Calculated properties

HSE12 run on ZnTlAlSeTe3 in P1 finished: computed direct gap E_g,dir = 1.573 eV, direction-averaged hole mass m_h (harmonic mean) = 0.273 m0, Voigt–Reuss–Hill shear modulus = 18.12 GPa, Young's modulus (Voigt–Reuss–Hill average) = 45.46 GPa, Hill-averaged Poisson ratio = 0.254, polycrystalline longitudinal elastic wave velocity v_l = 3.086 km/s
DFT (LDA) run on Ruddlesden-Popper distrontium titanate finished: mean electronic dielectric constant ε_∞ = 5.072, static refractive index n(0) averaged over directions = 2.252, optical anisotropy Δn (n_e − n_o) = -0.076 [observed: electronic permittivity = 4.5 (powder, infrared reflectivity fit)]
r2SCAN+SOC run on CdHfAs2 in R-3m finished: computed energy band gap = 0.00 eV
PET-MAD-S 1.6 (machine-learned potential) run on Rh4CaP3 in P4/mmm, tetragonal finished: formation energy = -0.99 eV atom⁻¹
rev-vdW-DF2 run on L1₁-ordered CuPt, under an applied pressure of 6 GPa finished: computed energy band gap = 0.00 eV
MACE-MPA-0 (machine-learned potential) run on CdSiAsP in I212121, orthorhombic finished: formation energy = -0.17 eV atom⁻¹
DFT (r2SCAN) run on MgZnPb2Br8 in C2/m finished: average electron effective mass = 0.61 m0
DFT-PBEsol run on HgSnBaO2Cl2 in Cm, monoclinic (remark: doubtful) finished: direction-averaged hole mass m_h (harmonic mean) = 1.637 m0